Calculated properties

HSE06 run on ZnCN2 (zinc cyanamide) in I-42d finished: calculated band gap E_g = 4.35 eV
HSE06 run on CsGdO2 in P6_3/mmc finished: calculated band gap E_g = 4.21 eV
r²SCAN run on Sc3SiSe2 in C2/c finished: calculated band gap E_g = 0.00 eV
DD-RSH-CAM with spin-orbit coupling run on Al2SbAs in R3m finished: calculated band gap E_g = 1.07 eV
r2SCANh run on 3R-cuprous ferrite finished: calculated band gap E_g = 1.57 eV [lab value: band gap 1.15 eV (optical)]
HSE06 run on HoS (holmium monosulfide) in Fm-3m (remark: 4f levels left out) finished: calculated band gap E_g = 0.00 eV
HSE06 run on Zn9In(CN2)10 in P1 finished: calculated band gap E_g = 3.06 eV
HSE06 run on inverse spinel cadmium stannate in Imma finished: calculated band gap E_g = 1.86 eV
an optimally tuned hybrid with spin-orbit coupling run on HfAs2O7 (hafnium pyroarsenate) in C2 finished: calculated band gap E_g = 7.42 eV
HSE06 run on double perovskite La2MgGeO6 finished: calculated band gap E_g = 6.00 eV
HSE06 run on CsAgGeF6 in F-43m finished: calculated band gap E_g = 5.01 eV
HSE06 run on KNa5Ba3O6 in P2_1/m finished: calculated band gap E_g = 4.09 eV
r²SCAN run on CaPd2O5 in P-1 finished: calculated band gap E_g = 1.45 eV
DD-r2SCANH with spin-orbit coupling run on Cs2AgVTe4 in Fddd finished: calculated band gap E_g = 1.28 eV
HSE06 run on Na2Ti3O7 in P21/m finished: calculated band gap E_g = 4.88 eV [lab value: optical gap 3.7 eV (pristine, undoped, UV-vis diffuse reflectance)]
r2SCAN+D4 run on ZrTe2 in P-31c finished: calculated band gap E_g = 0.00 eV